Calculated properties

monoclinic Rb$_{4}$HI$_{3}$ (P2/c) / r2SCAN+rVV10 / theoretical band gap E$_{g}$: 3.87 eV
tetragonal Mg$_{2}$Cu$_{5}$Zn (P4/mmm) / r2SCAN / theoretical band gap E$_{g}$: 0.00 eV
orthorhombic scandium sesquiselenide (Sc$_{2}$Se$_{3}$) (Immm) / r2SCAN / theoretical band gap E$_{g}$: 0.99 eV [measured: Sc2Se3 (Fddd): band gap = 2.13 eV]
rhombohedral Y$_{4}$PdAg$_{2}$Ga (R$\bar{3}$m) / r2SCAN / theoretical band gap E$_{g}$: 0.00 eV
monoclinic Cs$_{2}$PbSn$_{2}$Se$_{4}$ (C2/m) / HSE06 / theoretical band gap E$_{g}$: 1.19 eV
tetragonal WPt$_{2}$ (I4/mmm) / r2SCAN / theoretical band gap E$_{g}$: 0.00 eV
monoclinic Li$_{5}$PuO$_{5}$ (C2/m) / HSE06 / theoretical band gap E$_{g}$: 3.08 eV
Pb2ZnNpO8 (Cmmm) / HSE06 / theoretical band gap E$_{g}$: 2.70 eV
monoclinic SrLa$_{3}$P$_{4}$ (P2/c) / HSE06 / theoretical band gap E$_{g}$: 0.00 eV
orthorhombic K$_{2}$TlGeBr$_{5}$ (Cmc2$_{1}$) / r2SCAN+rVV10 / theoretical band gap E$_{g}$: 1.88 eV
tetragonal BaAuIn$_{2}$Ga (I4mm) / r2SCAN / theoretical band gap E$_{g}$: 0.00 eV
monoclinic Ba$_{5}$SnTe$_{6}$ (C2/m) / r2SCAN+rVV10 / theoretical band gap E$_{g}$: 1.96 eV
hexagonal SnTaS$_{2}$ (P$\bar{6}$m2) / r2SCAN / theoretical band gap E$_{g}$: 0.00 eV [measured: SnTaS2 (P63/mmc): band gap = 0 eV (a metal, no gap)]
orthorhombic BiAs$_{3}$ (Pmm2) / HSE06 / theoretical band gap E$_{g}$: 0.00 eV
orthorhombic K$_{3}$Eu(BO$_{3}$)$_{2}$ (Pnnm) / HSE06 / theoretical band gap E$_{g}$: 2.84 eV
monoclinic C$_{8}$H$_{8}$CuN$_{6}$O$_{4}$ (P2$_{1}$/c) / HSE06 / theoretical band gap E$_{g}$: 2.50 eV
triclinic MnPd$_{6}$Au$_{2}$ (P$\bar{1}$) / r2SCAN / theoretical band gap E$_{g}$: 0.00 eV
cubic NaAg$_{3}$S$_{2}$ (Fd$\bar{3}$m) / HSE06 / theoretical band gap E$_{g}$: 1.95 eV
rhombohedral Co$_{3}$RuS$_{8}$ (R$\bar{3}$) / HSE06 / theoretical band gap E$_{g}$: 0.00 eV
monoclinic SrBiCuS$_{3}$ (P2$_{1}$/m) / HSE06 / theoretical band gap E$_{g}$: 1.87 eV
orthorhombic C$_{12}$H$_{12}$ErNaO$_{12}$ (C222$_{1}$) / r2SCAN+rVV10 (remark: 4f levels left out) / theoretical band gap E$_{g}$: 3.03 eV
EuZr(AsO4)2 (C2/m) / HSE06 / theoretical band gap E$_{g}$: 1.58 eV
FeC2O4·2H2O (C2/c) / HSE06 / theoretical band gap E$_{g}$: 2.82 eV
tetragonal dichromium boride (Cr$_{2}$B) (I4/mcm) / r2SCAN / theoretical band gap E$_{g}$: 0.00 eV [measured: band gap = 0 eV (tetragonal, metallic, no gap)]
monoclinic Li$_{2}$TcO$_{3}$ (C2/c) / HSE06 / theoretical band gap E$_{g}$: 3.06 eV
cubic iron thioindate (FeIn$_{2}$S$_{4}$) (Fd$\bar{3}$m) / HSE06 / theoretical band gap E$_{g}$: 1.63 eV [measured: FeIn2S4 (alloy, Fd-3m): band gap = 1.38 eV (300 K, optical transmission)]
rhombohedral dicopper trioxide (Cu$_{2}$O$_{3}$) (R$\bar{3}$c) / HSE06 / theoretical band gap E$_{g}$: 2.09 eV
trigonal TlSrHoCl$_{6}$ (P$\bar{3}$1c) / HSE06 (remark: 4f levels left out) / theoretical band gap E$_{g}$: 5.40 eV
trigonal Na$_{2}$CoAuH$_{6}$ (P$\bar{3}$m1) / r2SCAN / theoretical band gap E$_{g}$: 1.34 eV
orthorhombic PtAuZn$_{2}$ (Cmmm) / r2SCAN / theoretical band gap E$_{g}$: 0.00 eV
C14H15N3O4 (P-1) / HSE06 / theoretical band gap E$_{g}$: 2.62 eV
orthorhombic K$_{3}$InI$_{4}$ (Cmmm) / HSE06 / theoretical band gap E$_{g}$: 3.63 eV